Calculated properties

Crystal	Space group	Case	Method	Remark	Result	observed
rhombohedral B1 Be2 Cs1 F2 O3	R32	-	DFT-PBEsol	-	frequency of the lowest Γ-point optical mode (negative values denote imaginary frequencies) 68.30 cm-1; κ_l,avg (300 K) 3.259 W/(m K); phonon thermal conductivity κ_ph in the plane normal to c at 300 K 4.321 W/(m K); c-axis lattice thermal conductivity at 300 K 1.136 W/(m K); directionally averaged lattice thermal conductivity at 300 K without isotope scattering 3.279 W/(m K)	-
hexagonal B4 Ca1 Nb1	P6/mmm	-	DFT-PBEsol	-	calculated band gap 0.00 eV	-
monoclinic Cl3 I1 Pt1	C2/m	-	rev-vdW-DF2	-	mean atomic volume 25.3 Å^3/atom	-
ZrSn2Se6	R-3	on the lattice of TiSn2Se6	rVV10	-	D(E) averaged from about 0.2 eV below to about 0.2 eV above E_F 0.364 states/eV per atom	-
NaAsSe2	R-3m	-	DFT (LDA)	-	frequency of the lowest Γ-point optical mode (negative values denote imaginary frequencies) 94.15 cm-1	-
tetragonal H2 Sr2 Te1	I4/mmm	at the lattice parameters of Ca2TeH2	DFT (LDA)	-	calculated band gap 1.45 eV	-
YCuGa5	P4/mmm	-	r2SCAN-L	-	D(E) averaged from about 0.2 eV below to about 0.2 eV above E_F 0.384 states/eV per atom	-
beta-Mg2Si	-	(111) in-plane biaxial strain of +2%	LAK	-	mean atomic volume 21.7 Å^3/atom	unstrained Mg2Si (Fm-3m): volume = 21.22 Å³/atom (diffraction)
wurtzite BAs	P63mc	-4.5% uniaxial strain along [0001], other dimensions held	DFT-HSE06	-	calculated band gap 1.46 eV	unstrained BAs (cubic, F-43m): band gap = 1.81 eV
cubic La1 Mg2	Fd-3m	-	DFT-PBEsol	without LO-TO splitting	highest optical phonon frequency at Γ 304 cm-1	-
MnP-type WP	Pnma	-	DFT-HSE06	-	D(E) averaged from about 0.2 eV below to about 0.2 eV above E_F 0.280 states/eV per atom	-
tetragonal Ba2 Ir1 O4	I4/mmm	(110) in-plane biaxial strain of +0.5%	DFT (LDA)	-	D(E) averaged from about 0.2 eV below to about 0.2 eV above E_F 0.541 states/eV per atom	-
trigonal ordered Cd0.75Zn0.25S0.5Te0.5	P3m1	at 3 GPa	DFT-HSE06	-	relative change in volume ΔV/V_0 -5.244 %	-
Ti2WIn	P4/mmm	+3% uniaxial strain along [110], other dimensions held	DFT-HSE06	-	D(E) averaged from about 0.2 eV below to about 0.2 eV above E_F 0.439 states/eV per atom; mean Fermi speed 4.437 10⁵ m/s; total energy per atom referenced to zero strain 12.82 meV/atom; uniaxial tensile stress (negative in compression) 7.629 GPa	-
NbNi3Al4	Pm	-	HSE12+SOC	-	mean atomic volume 13.2 Å^3/atom	-
monoclinic Al2 Ga1 O6 Pd3	C2/m	-	DFT-r2SCAN	-	D(E) averaged from about 0.4 eV below to about 0.4 eV above E_F 0.139 states/eV per atom; maximum phonon frequency at Γ (simulation cell) 755.1 cm-1; mixing energy relative to PdGaO2 and PdAlO2 in the R-3m structure 4.512 meV/atom	-
monoclinic Ta1 V1 W2	P2/m	-	DFT-PBEsol	-	Voigt-Reuss-Hill Poisson ratio ν_VRH 0.355; polycrystalline longitudinal sound velocity 4.803 km/s; transverse sound velocity v_t of the polycrystalline aggregate 2.277 km/s; θ_D^el 306.2 K	-
hexagonal C2 Lu4 Sb1 Sn1	P-6m2	-	DFT-HSE06	-	calculated band gap 0.00 eV	-
orthorhombic Ir1 Y1 Zn1	Cmcm	-	DFT-PBEsol	-	electron-phonon resistivity at 300 K 25.5 uOhm cm	-
Cu2Pt3	P-3m1	-	DFT-r2SCAN	-	formation energy per atom 0.10 eV per atom	-
tetragonal Ag3 Co4 Ti1	I4/mmm	-	DFT-PBEsol	doubtful	frequency of the lowest Γ-point optical mode (negative values denote imaginary frequencies) 92.47 cm-1	-
FeSi2	P4/mmm	-	DFT (LDA)	-	formation energy per atom -0.56 eV per atom	formation enthalpy = -77.8 kJ/mol (tetragonal)
Sn2Ge4SiC	Fmm2	+1.6% uniaxial strain along [001]	AM05	-	D(E) averaged from about 0.2 eV below to about 0.2 eV above E_F 0.055 states/eV per atom; total energy per atom referenced to zero strain 1.551 meV/atom; uniaxial tensile stress (negative in compression) 1.433 GPa	-
tetragonal ordered K0.5Na0.5CdBi	P4mm	-	DFT-HSE06	-	elastic constant C44 7.31 GPa; Voigt-Reuss-Hill Poisson ratio ν_VRH 0.282; polycrystalline longitudinal sound velocity 2.313 km/s; transverse sound velocity v_t of the polycrystalline aggregate 1.274 km/s; θ_D^el 132.8 K	-